First-principles data

With HSE06, we obtain for MgSnZnSe₃ (P3m1) (remark: doubtful) a computed E_gap of 0.24 eV.

With HSE06, we obtain for Cd₂Zn₂SeTe₃ (Fmm2) (C2 order) a computed E_gap of 1.63 eV.

With AM05, we obtain for tetragonal SrHfO₃ a computed E_gap of 4.16 eV. When SrHfO3 (cubic perovskite, Pm-3m) is measured, the band gap is 6.1 eV.

Calculations on SrF2 (P4/nmm) with HISS yield a computed E_gap of 9.91 eV.

With HSE06, we obtain for Ag₂SiS₃ (P2₁/c) (+2% uniaxial strain along [010]) a computed E_gap of 2.55 eV.

Calculations on Sr₃Bi₂O₄Te₂ (R3̄m) with r2SCAN+D3(BJ) yield a computed E_gap of 1.18 eV.

Calculations on C2H5N3O3 (Cc) with r2SCAN+rVV10 yield a computed E_gap of 3.46 eV.

With HSE06, we obtain for Y₄STe₅ (C2/m) (remark: doubtful) a computed E_gap of 0.27 eV.

Calculations on Hf₂RuPt₃Si₄ (P4̄m2) (at 15 GPa) with SG4 yield a computed E_gap of 0.00 eV.

Calculations on CaMnWO₆ (P312) with DSH yield a computed E_gap of 4.42 eV.

With HSE06, we obtain for Mg3P2O8 (Cmce) (-1% biaxial strain in the (001) plane) a computed E_gap of 7.20 eV.

With rMS-RPBEl, we obtain for BaPtSi₃ (I4mm) (-3% biaxial strain in the (001) plane) a computed E_gap of 0.00 eV. When unstrained BaPtSi3 (I4mm) is measured, the band gap is 0 eV (a metal, no gap).

With r2SCAN, we obtain for LaPS (Pnma) a computed E_gap of 0.48 eV.

With PBEsol, we obtain for rhombohedral LiNbO₃ (R3c) (+2.25% shear strain between [0001] and [11-20]) a computed E_gap of 3.43 eV. As measured, unstrained LiNbO3 (R3c) has an optical gap of 3.78 eV (single crystal, indirect, non-reduced crystal, optical absorption).

Calculations on CoVO₄ (P2/c) with HSE06 yield a computed E_gap of 1.57 eV.

With HSE06+D3, we obtain for C₃₀H₁₈ (C2/c) (at 2 GPa) a computed E_gap of 1.63 eV.

Calculations on AgCu₂MnSe₄ (Aem2) with HSE06 yield a computed E_gap of 0.00 eV.

Calculations on Ca₄MgTe₅ (R3̄m) (at 6 GPa) with GW (G0W0@PBE) yield a computed E_gap of 2.21 eV.

With HSEsol, we obtain for SbB₃P₃As (Cm) a computed E_gap of 0.00 eV.

Calculations on CdAl₄As₂P₂S (Pm) with LDA yield a computed E_gap of 1.31 eV.

Calculations on Cs₂Cu₂ZrTe₄ (C222) (-2.25% biaxial strain in the (001) plane, other dimensions held) with PBEsol yield a computed E_gap of 1.01 eV.

With HSE06, we obtain for Sn₂ZrS₃Te₃ (P3m1) (+0.8% uniaxial strain along [11-20]) a computed E_gap of 0.00 eV.

Calculations on Ti₄RuRh (P4/mmm) (on the lattice of Zr4RuRh) with WC yield a computed E_gap of 0.00 eV.

With PBEsol+D3(BJ), we obtain for Ga₃AlPAs₃ (Pmm2) (+3% uniaxial strain along [100], other dimensions held) a computed E_gap of 0.87 eV.